According to PBEsol, cubic zinc sulfide has a volume of 19.3 Å³ per atom. Experiment gives it a volume of 20.51 Å³/atom (diffraction).
At the rSCAN level, KSnAs (potassium tin arsenide) in #186 shows a calculated band gap of 0.77 eV. Experiment gives it a band gap of 0.65 eV (powder, diffuse reflectance).